When IInPSc [No. 99] is calculated with optB88-vdW, the cell volume per atom is 30.7 A^3/atom. We ran MACE-MPA-0 (machine-learned potential) on AgAuInPd [No. 216] and found that its lowest ω_opt(Γ) (< 0 if imaginary) is 95.31 1/cm. When AlCu2O4Sc [No. 10] is calculated with DFT-PBE (remark: doubtful), the hole effective mass (harmonic mean over directions) is 1.260 mₑ. When Al3Ba2LaO9 [No. 164] is calculated with revPBE (remark: doubtful), the average DOS within approximately ±0.4 eV of the Fermi level is 0.546 states/eV per atom. When half-Heusler lithium zinc phosphide is calculated with DFT (LDA), the cell volume per atom is 14.7 A^3/atom. In the lab, it shows a volume of 16.08 Å³/atom (diffraction). When Al5BIn2N8 [No. 156] (P = 4.5 GPa) is calculated with PW91, the calculated band gap is 0.97 eV. We ran vdW-DF2 on O8P2Zn3 [No. 15] and found that its electron band mass is 0.43 mₑ. When WSi2 (tungsten silicide) [No. 225] is calculated with DFT-PBE, the average DOS within approximately ±0.2 eV of the Fermi level is 0.812 states/eV per atom and the structural energy difference relative to the P6222 form is 791.6 meV atom⁻¹. We ran DFT-PBEsol on wurtzite aluminium antimonide ((0001) plane strained biaxially by -4.5%, remaining dimensions unchanged) and found that its electron band mass is 0.27 mₑ. In experiments on unstrained AlSb (F-43m), the electron mass is 0.3 m_e (approximate). We ran PBE+D3 on Li3Pb [No. 225] (lattice fixed to that of Li3Ga) and found that its elastic stiffness coefficient c44 is 46.70 GPa, its Poisson's ratio (Hill) is 0.272, its vL (polycrystal) is 3.792 km s⁻¹, its S-wave velocity of the polycrystalline material is 2.123 km s⁻¹ and its θD^el is 282.8 K. When LaMnRuSi2 [No. 119] (uniaxial strain ∥ [100]: +3%) is calculated with DFT-r2SCAN, the magnetic moment is 0.53 μ_B/atom. When tetragonal zinc(II) fluoride is calculated with PET-OMAD-S (machine-learned potential), the cell volume per atom is 11.6 A^3/atom. In the lab, it shows a volume of 11.55 Å³/atom (diffraction). We ran DFT-PBE on As4GaIn3 [No. 160] and found that its formation energy per atom is -0.25 eV atom⁻¹. We ran DFT-PBEsol on AgF6KV [No. 216] and found that its calculated band gap is 0.00 eV. We ran DFT-PBE on Co10La2Ni6Zr [No. 160] and found that its largest single-site spin moment (m_max) is 1.450 μB. We ran DFT-r2SCAN on Mg2GeSiO6 [Cc] and found that its formation energy per atom is -2.73 eV atom⁻¹.